Simulation summary

When CaPt (space group Pm-3m) is calculated with r²SCAN, the theoretical density is 9.41 g/cm3, the cohesive energy of the solid is 4.80 eV/atom and the Fermi-level density of states is 0.239 per eV per atom.

When Sr2SeS (space group R-3m) is calculated with r2SCAN's bands fitted to HSE06's (with spin-orbit coupling), the E_g of the adopted band structure in HSE06 with spin-orbit interaction is 3.05 eV.

When Sr2Ru3O8 (space group C2/m) is calculated with HSE (remark: without scattering by spins), the lattice thermal conductivity κ_a at 300 K (Boltzmann transport, HSE06 hybrid functional) is 5.87 W m⁻¹ K⁻¹, the κ_L along b at 300 K (BTE, HSE06) is 9.16 W m⁻¹ K⁻¹, the lattice part of the thermal conductivity parallel to c at 300 K (Boltzmann transport theory, HSE06 hybrid DFT) is 8.30 W m⁻¹ K⁻¹, the κ_L,avg (300 K, isotopically pure, BTE, HSE06) is 7.86 W m⁻¹ K⁻¹ and the BTE-calculated κ_latt in the direction of easiest heat flow at 300 K (DFT-HSE06) is 9.16 W m⁻¹ K⁻¹.

Experiment gives Zn2SnO4 (inverse cubic spinel, Fd-3m) a bulk modulus of 150 GPa (300 K, high-pressure synchrotron powder XRD). When Zn2SnO4 (space group R-3) is calculated with r²SCAN, the bulk modulus is 102 GPa.

When Ca5TaN5 (space group Pbcm) is calculated with r²SCAN, the average volume per atom is 16.2 Å³/atom.

When Ag2CdSiTe4 (space group I-42m) is calculated with r2SCAN+rVV10, the aa component of the lattice thermal conductivity tensor at 300 K (BTE with r2SCAN force constants) is 0.81 W m⁻¹ K⁻¹, the κ_lat,b (300 K, BTE, r2SCAN) is 0.81 W m⁻¹ K⁻¹, the c-axis lattice thermal conductivity at 300 K from the Boltzmann transport equation with r2SCAN is 0.63 W m⁻¹ K⁻¹, the phonon MFP at 50% of cumulative κ_L at 300 K from the Boltzmann transport equation with r2SCAN is 14.8 nm, the directionally averaged lattice thermal conductivity κ_l at 300 K for a monoisotopic composition (Peierls–Boltzmann equation, r2SCAN) is 0.76 W m⁻¹ K⁻¹ and the fractional four-phonon contribution to the inverse lifetime of heat-carrying phonons at 300 K from Boltzmann transport theory at the r2SCAN level is 32.0 %.

When Pr2AgAu (space group P21/m) is calculated with r²SCAN, the average volume per atom is 27.0 Å³/atom.

We ran r²SCAN on Gd3YO6 (space group Ia-3) and found that its average volume per atom is 15.5 Å³/atom.

We ran r2SCAN+DMFT at 600 K with a fixed double counting, paramagnetic, from the conductivity under 0.5 eV on Fe7Ir (space group Im-3m) and found that its plasma energy from the DMFT conductivity integrated up to 0.5 eV is 5.41 eV.

When Zr3TiN4(01-18) surface (space group R-3m) is calculated with r²SCAN, the WF is 2.25 eV.

We ran HSE on ZnInAsTe (space group R3m) and found that its calculated electronic band gap is 0.94 eV.

We ran phonons at Γ and the response to a field (r2SCAN+rVV10) on CdZn2O3 (space group Cc) and found that its ε_static as supplied to AMSET is 10.6 and its effective polar optical phonon energy is 63 meV.

When GaMoO3 (space group C2/c) is calculated with Boltzmann equation in r2SCAN+U (remark: without scattering by spins), the κ_lat anisotropy ratio (max/min) at 300 K from BTE calculations using r2SCAN with a Hubbard U correction is 1.48, the κ_lat along the lowest-conductivity axis (T = 300 K, BTE, r²SCAN+U) is 11.86 W m⁻¹ K⁻¹, the average lattice thermal conductivity at 300 K from the Boltzmann transport equation with r2SCAN+U is 14.57 W m⁻¹ K⁻¹ and the r2SCAN+U direction-averaged lattice thermal conductivity κ_L for 20 nm grains at 300 K is 4.21 W m⁻¹ K⁻¹.

When Nd2CF2 (space group P-3m1) is calculated with BSE on r2SCAN, the linear dichroism in C K-edge XAS is 1.40 Mb and the BSE depth of the lowest-energy C K-edge XAS peak below the CBM is -2.4 eV.

When Fe2Ni7(2-1-11) surface (space group P-31m) is calculated with r²SCAN, the WF is 4.96 eV.

We ran TASK on Be2Ge2Sb3P (space group C2) and found that its calculated E_g^dir − E_g (TASK) is 0.41 eV.

When Sc5Ge2Te2 (space group Cmce) is calculated with GGA-PBEsol, the E_form is -1.06 eV/atom.

When Ba3Se2S (space group P-3m1) is calculated with r2SCAN+rVV10, the E_form is -2.41 eV/atom.

When Si2Se (space group Cmce) (temperature: 300, grain: 20) is calculated with Boltzmann equation in r2SCAN (remark: without scattering by electrons), the lattice thermal conductivity (κ_xx + κ_yy + κ_zz)/3 at 300 K (r2SCAN, BTE) is 11.03 W m⁻¹ K⁻¹, the 300 K lattice thermal conductivity (LTC) in the lowest-κ direction from r2SCAN Boltzmann transport calculations is 7.82 W m⁻¹ K⁻¹, the ratio of maximum to minimum directional lattice thermal conductivity at 300 K from the Boltzmann transport equation with the r2SCAN functional is 2.19 and the r2SCAN orientationally averaged lattice thermal conductivity κ_lat for 20 nm grains at 300 K is 3.95 W m⁻¹ K⁻¹.

When Zr2Ga3(120) surface (space group Fdd2) is calculated with r2SCAN+rVV10, the surface energy is 1.88 J m⁻².

When HgZnSeS (space group R3m) is calculated with derived from AMSET without the carriers' screening of phonons (r2SCAN's bands fitted to HSE06's, with spin-orbit coupling), and from the phonons' Boltzmann equation (r2SCAN+rVV10), the n-type zT_max at 600 K with κ_lat extrapolated from 300 K is 0.26.

We ran Meep, on r2SCAN+U with the gap of HSE06 on ZnNi3B4O10 (space group P1) and found that its wire-grid polarizer extinction ratio at 365 nm is 0.0 dB and its pass-axis transmittance of the wire grid at 365 nm is 96 %.

We ran HSE on Na4MgIn(PO4)3 (space group R3c) and found that its average volume per atom is 12.1 Å³/atom.

When Cu2CdSnTeSe3 (space group Cm) is calculated with HSE, the average volume per atom is 26.2 Å³/atom.